formula  space group  system  method  remark  computed band gap [eV]  observed
LiTlZrF<sub>6</sub>  P312  (0001) biaxial strain, ε = -3%  AM05  -  5.50  -
Mg<sub>3</sub>Pd<sub>3</sub>Zn<sub>2</sub>  Immm  -  HSE06 hybrid DFT  doubtful: it relaxed to a cell whose proportions differ from the given one's by over 8%  0.00  -
Pb3SnS4  Amm2  +1.6% biaxial strain in the (001) plane, other dimensions held  DD-RSH-CAM  -  1.52  -
LaPtNiSi  R3m  -  HSE06 hybrid DFT  -  0.00  -
SnSb4Te7  P-3m1  -  PBE0  doubtful  0.92  -
RbMgZnBO<sub>3</sub>Br<sub>2</sub>  R3  lattice parameters set to KMgZnBO<sub>3</sub>Br<sub>2</sub> values  DFT (PBEsol)  -  4.23  -
InSbF<sub>6</sub>  C2/m  strained +1.5% in shear between [100] and [010]  HSE06 hybrid DFT  doubtful: the cells may differ in a second way, such as a distortion that only some of them made, so their differences needn't come from the stated change  4.33  -
LiScAlBiO<sub>6</sub>  R3  -3% uniaxial deformation along [1-100]  DFT-LDA  -  1.37  -
Ti<sub>4</sub>RhPd  P4/mmm  (001) in-plane biaxial strain of -3%, no out-of-plane cell relaxation  DFT (PBEsol)  -  0.00  -
L12 NbCo3  Pm-3m  -  MS2  -  0.00  -
ordered Mg<sub>0.25</sub>Hg<sub>0.75</sub>O  I4/mmm  -  DFT-LDA  -  0.00  -
chalcostibite copper antimony disulfide  Pnma  -  RS-DDH  -  1.48  optical gap 1.4 eV (taken as an indirect edge, at an unstated temperature, by diffuse reflectance, on a powder)
tantala  C2/m  -  AM05  doubtful: a label or description may not fit the structure that was computed  3.09  Ta2O5 (phase not stated): band gap 4.2 eV (300 K)
Si4GeSn3  Pmm2  -0.8% biaxial strain in the (010) plane  vdW-DF3-opt1  -  0.00  -
K2Mg2AsSb  P4mm  -  optPBE-vdW  -  1.06  -
SrCu<sub>2</sub>In<sub>5</sub>  C2/m  -  mBEEF  -  0.00  -
Sr<sub>2</sub>MnHgO<sub>2</sub>Se<sub>2</sub>  Cm  -  r2SCAN meta-GGA  -  1.09  -
ScNbSi  P4/nmm  -  PBEsol+SOC  -  0.00  -
VPd<sub>2</sub>Zn  Cmmm  -  HSEsol  -  0.00  -
ZrHfS<sub>3</sub>Te  P3m1  (0001) biaxial strain, ε = +0.5%  OFR2  -  0.00  -
Fr<sub>2</sub>NbSeCl<sub>5</sub>  I4mm  -  HSE06 hybrid DFT  -  2.78  -
CdIn<sub>4</sub>P<sub>4</sub>S  R3m  -  HSE06 hybrid DFT  -  1.27  -
SnGeSi<sub>4</sub>  Imm2  -  r2SCAN meta-GGA  -  0.48  -
Ga<sub>2</sub>AlB<sub>3</sub>N<sub>2</sub>P<sub>4</sub>  Cm  (001) biaxial strain, ε = +1.5%  DFT (PBEsol)  doubtful: the gap is so narrow that the bands may be crossed or inverted  0.13  -
Au<sub>3</sub>SbSeTe<sub>3</sub>  R3m  -  HSE06 hybrid DFT  -  0.00  -
Cs<sub>2</sub>NaAuO  P4/mmm  -  r2SCAN+D3(BJ)  -  0.97  -
hexagonal gallium nitride  -  +2.4% uniaxial deformation along [1-100]  r2SCAN meta-GGA  -  2.16  unstrained GaN (P63mc): band gap 3.39 eV (bulk)
Ag<sub>3</sub>Al<sub>2</sub>GaSe<sub>6</sub>  P31m  -  rev-vdW-DF2  -  0.37  -
HfTa<sub>2</sub>NbC<sub>4</sub>  Pmmm  lattice parameters set to VTa<sub>2</sub>NbC<sub>4</sub> values  SG4  -  0.00  -
IrAsTe  Pmn2<sub>1</sub>  -  SCAN0  -  1.52  -
Mg₄TaPN₆  No. 8  -  RS-DDH  -  4.43  -
ScHf<sub>2</sub>B<sub>6</sub>  P6/mmm  -  r2SCAN-L  -  0.00  -